DFT results

kesterite-type Cu₂S₄SnZn by MS2 (remark: doubtful: it includes the strain energy of another functional's geometry) -> enthalpy of formation -0.43 eV atom⁻¹ [experimental value: formation enthalpy -468 kJ/mol (at 298 K, by reaction calorimetry from simple sulphides)]
ScIn3Ga2Al2O12 (R3) by GGA-PBE -> enthalpy of formation -2.19 eV atom⁻¹
ordered K₂Se₀.₅Te₀.₅ (R-3m) by MACE-MPA-0 (machine-learned potential) -> enthalpy of formation -1.07 eV atom⁻¹
AlInPAs (I212121) by GGA-PBE -> enthalpy of formation -0.39 eV atom⁻¹
güggenite (Cu₂MgO₃) by MACE-MPA-0 (machine-learned potential) -> enthalpy of formation -1.38 eV atom⁻¹
ordered Al₀.₇₅Ga₀.₂₅P₀.₁₂₅As₀.₈₇₅ (Cm) by revPBE -> enthalpy of formation -0.47 eV atom⁻¹
BaMgSi (P4/nmm) by GGA-PBEsol -> enthalpy of formation -0.44 eV atom⁻¹
Cu3Sn (P63/mmc) by LDA (remark: doubtful: it includes the strain energy of another functional's geometry) -> enthalpy of formation 0.03 eV atom⁻¹ [experimental value: Cu3Sn (ε): formation enthalpy -31 kJ/mol (298 K)]
In2Ga3AlAs5P (Cm) by MACE-MPA-0 (machine-learned potential) -> enthalpy of formation -0.33 eV atom⁻¹
ordered Zn₀.₂₅Cd₀.₇₅O (P-43m) by MACE-MPA-0 (machine-learned potential) -> enthalpy of formation -1.23 eV atom⁻¹
Ga6Te3SeS2, sheet by r²SCAN -> enthalpy of formation -0.52 eV atom⁻¹
ordered Sn₀.₅Si₀.₅C (P6₃mc) by rSCAN (remark: doubtful: it includes the strain energy of another functional's geometry) -> enthalpy of formation 0.35 eV atom⁻¹
In3AlN4 (C2/m) by GGA-PBEsol -> enthalpy of formation -0.14 eV atom⁻¹
In3AlGa2S3Se3 (Cm) by r²SCAN+rVV10 (remark: doubtful: it includes the strain energy of another functional's geometry) -> enthalpy of formation -0.72 eV atom⁻¹
NbS₄W (Cm) by LDA -> enthalpy of formation -1.23 eV atom⁻¹
Ag₄Co₃Cu₈Ni (P3m1) by r²SCAN -> enthalpy of formation 0.21 eV atom⁻¹
AsGa₂InP₂ (Cc) by GGA-PBEsol -> enthalpy of formation -0.30 eV atom⁻¹
Cd₂CuGe₂O₈Zn (Pm) by MACE-MPA-0 (machine-learned potential) -> enthalpy of formation -1.37 eV atom⁻¹
La₂Sn₃Zn₆ (P-62m) by PET-OMat-S (machine-learned potential) -> enthalpy of formation -0.38 eV atom⁻¹
GeSb₂SeTe₃ (R3m), nanosheet, 1 layer by rev-vdW-DF2 -> enthalpy of formation -0.08 eV atom⁻¹
rhombohedral I₃Sb by r²SCAN+D3(BJ) -> enthalpy of formation -0.65 eV atom⁻¹ [experimental value: formation enthalpy -95.4 kJ/mol, or -0.24718 eV/atom (298 K)]
AlO₃Sc (R3c) by GGA-PBEsol (remark: doubtful: it includes the strain energy of another functional's geometry) -> enthalpy of formation -3.42 eV atom⁻¹
ordered Hf₀.₅Zr₀.₅MoS₄ (Pm) by GGA-PBE (remark: doubtful: it includes the strain energy of another functional's geometry) -> enthalpy of formation -1.08 eV atom⁻¹
ordered GeZr₀.₅Ti₀.₅O₃ (I4mm) by rSCAN -> enthalpy of formation -2.40 eV atom⁻¹